Simulation summary

HSE06+D3 predicts that a two-dimensional structure of RhTeBr (space group C2/m) (thickness of 3 layers) has an energy of cleavage of 0.3 J m⁻². DFT (r2SCAN) gives the (110) face of Heusler GaCo₂Nb (6.2 Å thick) a net spin moment of 0.3 μ_B/atom. In the lab, GdNbO4 (C2/c) shows an optical gap of 4.93 eV (from a fit that allows for excitons, at an unstated temperature, by diffuse reflectance, on a powder). DFT (r2SCAN) predicts that a Cu-on-Nb substitution in fergusonite gadolinium niobate (doped with 12.5% copper) has a calculated max. energy gap near E_F of 2.637 eV and a calculated energy separation between the highest filled and lowest empty states of 0.563 eV. DFT (r2SCAN) gives Ir₃Ca₅S₉O₃ (space group P6̄2m) (remark: doubtful) a cell volume per atom of 20 Å³ per atom. r2SCAN+rVV10 gives the (110) surface of TiPdNiSn (space group F-43m) (11.0 Å film) a density of states within about 0.2 eV of the Fermi energy of 0.836 states/eV per atom. AM05 predicts that the (112̄0) face of NiCo₂Fe₂ (space group R3m) (4.9 Å thick) has a density of states within about 0.2 eV of the Fermi energy of 1.239 states/eV per atom, an electron spin polarization in an energy window around E_F of -65.80 % and a maximum local spin moment of 3.057 μ_B. hybrid DFT (HSE06) predicts that the (100) surface of SrLaNiO4 (space group I4mm) (7.6 Å film) (remark: doubtful: it includes the strain energy of another functional's geometry) has a surface energy per unit area of 1.0 J m⁻². DFT (r2SCAN) predicts that a neutral Se vacancy (next to 1 Ag and 3 Mo) in Mo6AgSe8 (space group R-3) (30-atom cell, from the pure elements) has a formation energy of 2.3 eV.